[DFT-PBE] Sc3TaO7 [C2221], +1% biaxial strain in the (001) plane: lattice parameter a = 7.378 Å, unit-cell edge length b = 10.20 Å, unit cell dimension c = 7.095 Å, volumetric mass density = 5.320 g/cm^3, average nearest-neighbor distance = 2.033 Å, minimum first-shell coordination distance d_min of Ta = 1.909 Å
[DFT-PBEsol] NbIr3 [Pm-3m], at 7.5 GPa: lattice parameter a = 3.852 Å, volumetric mass density = 19.45 g/cm^3, average nearest-neighbor distance = 2.724 Å, average nearest-neighbor distance at the 12-coordinate Ir site = 2.724 Å [observed: NbIr3 (L12, Pm-3m) at ambient pressure: density = 18.8 g/cm³; NbIr3 (Pm-3m) at ambient pressure: a = 3.893 Å (diffraction)]